* Al$_{12}$AgNiRh$_{2}$ (No. 139), at 4 GPa: GGA-PBEsol atomic volume 15 Å3/atom
* Hg3S2Se (P31m): Stillinger-Weber (force field) atomic volume 26 Å3/atom
* PbSrCrBiSe6 (F-43m): GGA-PBE atomic volume 29 Å3/atom
* CdLuGe (No. 186): PW91 atomic volume 22 Å3/atom
* ordered Zr$_{0.5}$Ti$_{0.5}$NbN$_{2}$ (No. 160), -1% biaxial strain in the (0001) plane: PET-OMat-S (machine-learned potential) atomic volume 11 Å3/atom
* PtMo$_{2}$ (No. 155): vdW-DF atomic volume 16 Å3/atom
* A15 V$_{3}$Si (No. 223), at 8 GPa: LAK atomic volume 13 Å3/atom; vs experiment: V3Si (Pm-3n) at ambient pressure: volume = 13.30 Å³/atom (diffraction)
* Sn$_{2}$HfPb$_{3}$O$_{9}$ (No. 65): GGA-PBE atomic volume 14 Å3/atom
* PtZrSiP (No. 129): MACE-MPA-0 (machine-learned potential) atomic volume 16 Å3/atom
* HfAl$_{2}$MgO$_{6}$ (No. 155): r2SCAN+rVV10 atomic volume 9 Å3/atom
* NiCoB (No. 46): GGA-PBEsol atomic volume 8 Å3/atom
* Au (Im-3m): GGA-PBE atomic volume 18 Å3/atom; vs experiment: Au (Fm-3m): volume = 16.96 Å³/atom (diffraction)